Computed values

Zn$_2$SrSb$_2$ (space group #38); r2SCAN+rVV10; theoretical E$_g$ (with SOC): 0.00 eV; vs expt.: Zn2SrSb2 (P-3m1): band gap = 0.27 eV (polycrystal, thermal gap from the Seebeck maximum)
NbV2As3 (space group Pmc21); r2SCAN; ⟨V$_{Bader}$⟩(Nb): 14.5 Å3; ⟨V$_{Bader}$⟩(V): 11.0 Å3; ⟨V$_{Bader}$⟩(As): 20.7 Å3